We ran r²SCAN on Ca3MgMo4O16 (C2) and found that its a-axis lattice constant is 10.07 Å, its lattice constant b is 11.51 Å, its lattice constant c is 6.997 Å, its calculated density is 4.402 g cm⁻³, its average distance from each atom to its closest neighbor is 1.885 Å and its lattice parameter β (conventional cell) is 133.1 °.
When Ga1 Mn2 Zn5 (Pbam) is calculated with r²SCAN, the a-axis lattice constant is 5.402 Å, the lattice constant b is 10.80 Å, the lattice constant c is 3.790 Å, the calculated density is 7.607 g cm⁻³ and the average distance from each atom to its closest neighbor is 2.647 Å.
We ran r²SCAN on ordered LaCo2In0.5Ga1.5 (P-4m2) (+1% [001] uniaxial strain) and found that its a-axis lattice constant is 4.191 Å, its lattice constant c is 10.11 Å, its calculated density is 7.832 g cm⁻³, its average distance from each atom to its closest neighbor is 2.585 Å, its shortest La nearest-neighbour distance is 3.148 Å and its longest La bond length in the first coordination shell is 3.491 Å.
When Sb4S3 (R-3m) (-1% biaxial strain in the (0001) plane) is calculated with r2SCAN+rVV10, the a-axis lattice constant is 3.985 Å, the lattice constant c is 40.40 Å, the calculated density is 5.228 g cm⁻³, the average distance from each atom to its closest neighbor is 2.760 Å, the shortest S nearest-neighbour distance is 2.690 Å and the longest S bond length in the first coordination shell is 2.890 Å.
We ran HSE06+D3 on SeOH2 (Pca21) and found that its a-axis lattice constant is 4.323 Å, its lattice constant b is 7.069 Å, its lattice constant c is 7.026 Å, its calculated density is 3.001 g cm⁻³, its average distance from each atom to its closest neighbor is 1.232 Å and its shortest Se nearest-neighbour distance is 1.478 Å.
We ran r2SCAN+rVV10 on Mo2 Te6 W1 (C2/m) (+2.4% isotropic strain within the (001) plane) and found that its a-axis lattice constant is 15.03 Å, its lattice constant b is 3.596 Å, its lattice constant c is 10.65 Å, its calculated density is 7.864 g cm⁻³, its average distance from each atom to its closest neighbor is 2.685 Å and its shortest Mo nearest-neighbour distance is 2.590 Å.
When Cr1 In1 Pt2 (P4/mmm) (+1.2% isotropic strain within the (001) plane) is calculated with r²SCAN, the a-axis lattice constant is 4.173 Å, the lattice constant c is 3.767 Å, the calculated density is 14.10 g cm⁻³, the average distance from each atom to its closest neighbor is 2.811 Å, the shortest Cr nearest-neighbour distance is 2.811 Å and the longest Cr bond length in the first coordination shell is 2.951 Å.
We ran HSE06 on Cd1 Cu2 Hf1 Se4 (I-42m) (+0.5% [001] uniaxial strain) and found that its a-axis lattice constant is 5.869 Å, its lattice constant c is 11.51 Å, its calculated density is 6.148 g cm⁻³, its average distance from each atom to its closest neighbor is 2.497 Å, its shortest Se nearest-neighbour distance is 2.465 Å and its longest Se bond length in the first coordination shell is 2.659 Å.
When FeSi2 (Cmce) (at 2 GPa) is calculated with HSE06, the a-axis lattice constant is 9.742 Å, the lattice constant b is 7.631 Å, the lattice constant c is 7.703 Å, the calculated density is 5.197 g cm⁻³, the average distance from each atom to its closest neighbor is 2.289 Å and the shortest Fe nearest-neighbour distance is 2.286 Å. When FeSi2 (Cmce) is measured, a = 9.879, b = 7.799, c = 7.839 Å (on the paper's own axes). When FeSi2 (Cmce) at ambient pressure is measured, the density is 4.74 g/cm³.
We ran r²SCAN on B1 La2 Pd4 Pt2 (I4/mmm) (-1% isotropic strain within the (001) plane) and found that its a-axis lattice constant is 6.008 Å, its lattice constant c is 8.673 Å, its calculated density is 11.72 g cm⁻³, its average distance from each atom to its closest neighbor is 2.366 Å, its shortest La nearest-neighbour distance is 3.004 Å and its longest La bond length in the first coordination shell is 3.037 Å.
When Ag3 Ti4 (I4/mmm) is calculated with r²SCAN, the a-axis lattice constant is 2.917 Å, the lattice constant c is 28.20 Å, the calculated density is 7.130 g cm⁻³ and the average distance from each atom to its closest neighbor is 2.845 Å.
When S5 Se1 Ti1 Zr2 (Cm) is calculated with r2SCAN+D3(BJ), the a-axis lattice constant is 13.27 Å, the lattice constant b is 3.612 Å, the lattice constant c is 8.559 Å, the calculated density is 3.936 g cm⁻³, the average distance from each atom to its closest neighbor is 2.503 Å and the lattice parameter β (conventional cell) is 105.1 °.
We ran r2SCAN+rVV10 on ordered PtTeSe1.5S2.5 (P1) and found that its a-axis lattice constant is 6.165 Å, its lattice constant b is 7.410 Å, its lattice constant c is 7.411 Å, its calculated density is 6.292 g cm⁻³, its average distance from each atom to its closest neighbor is 2.479 Å and its shortest Pt nearest-neighbour distance is 2.394 Å.
When Cs3AuGe4 (Pmmn) (-0.5% uniaxial strain along [010]) is calculated with r²SCAN, the a-axis lattice constant is 7.265 Å, the lattice constant b is 13.09 Å, the lattice constant c is 6.163 Å, the calculated density is 5.022 g cm⁻³, the average distance from each atom to its closest neighbor is 2.966 Å and the shortest Ge nearest-neighbour distance is 2.546 Å. Experiment gives Cs3AuGe4 (Pmmn) a = 7.179, b = 12.993, c = 6.122 Å (on the paper's own axes).
When Ba4 O12 Ru2 Ta1 Zr1 (R-3m) (-1% isotropic strain within the (0001) plane) is calculated with r²SCAN, the a-axis lattice constant is 5.822 Å, the lattice constant c is 28.89 Å, the calculated density is 7.143 g cm⁻³, the average distance from each atom to its closest neighbor is 2.168 Å, the shortest Ta nearest-neighbour distance is 2.008 Å and the longest Ta bond length in the first coordination shell is 2.008 Å.
When GaS2 (P-1) is calculated with HSE06+D3, the a-axis lattice constant is 3.681 Å, the lattice constant b is 5.247 Å, the lattice constant c is 7.512 Å, the calculated density is 3.183 g cm⁻³ and the average distance from each atom to its closest neighbor is 2.205 Å.
We ran r²SCAN on Ba2 Ir1 O4 (I4/mmm) (-2% isotropic strain within the (001) plane) and found that its a-axis lattice constant is 3.942 Å, its lattice constant c is 13.52 Å, its calculated density is 8.392 g cm⁻³, its average distance from each atom to its closest neighbor is 2.213 Å, its shortest O nearest-neighbour distance is 1.971 Å and its longest O bond length in the first coordination shell is 2.085 Å. When unstrained Ba2 Ir1 O4 (K2NiF4-type layered perovskite, tetragonal, I4/mmm) is measured, a = 4.03, c = 13.333 Å.
When fergusonite yttrium orthoniobate (-2.25% isotropic strain within the (010) plane) is calculated with HSE06, the a-axis lattice constant is 6.875 Å, the lattice constant b is 11.15 Å, the lattice constant c is 4.952 Å, the calculated density is 5.734 g cm⁻³, the average distance from each atom to its closest neighbor is 1.929 Å and the shortest Nb nearest-neighbour distance is 1.837 Å. Experimentally, YNbO4 (C2/c) has a = 7.645, b = 10.999, c = 5.317 Å (structure refinement by Weitzel & Schröcke, on the paper's own axes). Experimentally, unstrained YNbO4 (β-fergusonite, C2/c) has a density of 5.57 g/cm³ (calculated from cell).
We ran r²SCAN on As2 Mo1 Ti1 (Pmc21) (+2% [001] uniaxial strain) and found that its a-axis lattice constant is 3.411 Å, its lattice constant b is 6.353 Å, its lattice constant c is 6.223 Å, its calculated density is 7.232 g cm⁻³, its average distance from each atom to its closest neighbor is 2.518 Å and its shortest Ti nearest-neighbour distance is 2.509 Å.
We ran HSE06 on GeS2 (germanium disulphide) (I-42d) (-1.5% [001] uniaxial strain) and found that its a-axis lattice constant is 5.777 Å, its lattice constant c is 8.875 Å, its calculated density is 3.067 g cm⁻³, its average distance from each atom to its closest neighbor is 2.225 Å, its shortest S nearest-neighbour distance is 2.225 Å and its longest S bond length in the first coordination shell is 2.225 Å. Measurements on unstrained GeS2 (II, I-42d) find a = 5.48, c = 9.14 Å. Measurements on unstrained GeS2 (orthorhombic, Fdd2) find a density of 2.94 g/cm³ (single crystal).
When ordered Ta0.5Nb0.5O2 (Pmn21) (at 10 GPa) is calculated with r²SCAN, the a-axis lattice constant is 2.859 Å, the lattice constant b is 9.812 Å, the lattice constant c is 4.873 Å, the calculated density is 8.207 g cm⁻³, the average distance from each atom to its closest neighbor is 1.974 Å and the shortest Ta nearest-neighbour distance is 1.940 Å.
When As1 Mo1 P1 (Pca21) (+2% isotropic strain within the (001) plane) is calculated with r²SCAN, the a-axis lattice constant is 11.69 Å, the lattice constant b is 6.610 Å, the lattice constant c is 5.076 Å, the calculated density is 6.835 g cm⁻³, the average distance from each atom to its closest neighbor is 2.358 Å and the shortest P nearest-neighbour distance is 2.197 Å.
We ran r²SCAN on FeB-type hafnium monosilicide and found that its a-axis lattice constant is 6.862 Å, its lattice constant b is 3.770 Å, its lattice constant c is 5.221 Å, its calculated density is 10.16 g cm⁻³, its average distance from each atom to its closest neighbor is 2.575 Å and its shortest interatomic distance involving Hf is 2.700 Å. As measured, it has a = 6.889, b = 3.772, c = 5.223 Å (diffraction, on the paper's own axes) and a density of 10.27 g/cm³ (FeB type).
We ran PBEsol on Cl6 Mn2 Pb1 (P-31m) (+2% [0001] uniaxial strain) and found that its a-axis lattice constant is 6.408 Å, its lattice constant c is 6.301 Å, its calculated density is 3.926 g cm⁻³, its average distance from each atom to its closest neighbor is 2.539 Å, its shortest Mn nearest-neighbour distance is 2.494 Å and its longest Mn bond length in the first coordination shell is 2.494 Å.